Ta5WCo4 [P4/mmm] was studied in r²SCAN, where its compression modulus equals 241 GPa.

Within r²SCAN, Hg$_{3}$SbI$_{3}$ [Pm] is found to have an atomic volume of 39.6 Å³/atom.

CSe$_{2}$ [Pbcn] was studied in MGGAC, where its computed smallest valence-to-conduction band gap at the same k-point equals 2.905 eV.

Within TASK, LaGaN$_{2}$ [P3$_{1}$21] (uniaxial strain ∥ [0001]: -3.6%, transverse dimensions constant) is found to have a reciprocal of the direction-averaged inverse hole effective mass of 1.330 mₑ.

C$_{8}$H$_{8}$N$_{2}$Se$_{2}$ [C2/c] (P = 3 GPa) was studied in r2SCAN+D3(BJ) (remark: doubtful), where its reciprocal of the direction-averaged inverse hole effective mass equals 1.916 mₑ.

Within r²SCAN, Li2HgSnSSe3 [Cm, monoclinic] is found to have an electron effective mass m* of 0.18 mₑ.

In experiments on ZrTiSe4 (P2/m), the volume is 23.13 Å³/atom (diffraction). Within r2SCAN+D3(BJ), ZrTiSe$_{4}$ [P2/m] is found to have an atomic volume of 23.7 Å³/atom.

Ni$_{8}$N [Fm$\bar{3}$m] was studied in GGA-PBEsol, where its compression modulus equals 227 GPa.

Within WC, ZrNb3FeN5 [Imm2] is found to have a computed E$_{gap}$ of 0.00 eV.

Mn$_{2}$Al$_{2}$Si [P$\bar{3}$m1] was studied in SCAN, where its total magnetic moment per atom equals 0.97 Bohr magnetons per atom.

Li$_{6}$AsP [P$\bar{6}$m2] was studied in WC, where its C$_{33}$ equals 92.47 GPa, its C$_{44}$ equals 22.53 GPa, its ν (Hill average) equals 0.164, its longitudinal acoustic velocity (polycrystalline average) equals 6.246 km/s, its transverse sound velocity v$_{t}$ of the polycrystalline aggregate equals 3.959 km/s and its θ$_{D}$^el equals 518.7 K.

TiCo$_{2}$ [I4$_{1}$/amd] was studied in GGA-PBEsol (remark: doubtful), where its maximum atom-resolved spin moment equals 0.106 μB.

V$_{4}$Mo$_{3}$Ru$_{2}$ [P$\bar{3}$m1] was studied in GGA-PBEsol, where its E$_{f}$ equals -0.20 eV per atom.

Within r²SCAN, Pb3SnSeSTe2 [Cm, monoclinic] is found to have a ΔE relative to the Pm ordered structure (40% unlike pairs) of -2.144 meV/atom.

Y$_{2}$CoReCSi$_{2}$ [Cm] was studied in PET-OMat-S (machine-learned potential), where its E$_{f}$ equals -0.68 eV per atom.

Rb2PuCl6 [P-3m1] was studied in GGA-PBEsol, where its computed E$_{gap}$ equals 0.31 eV.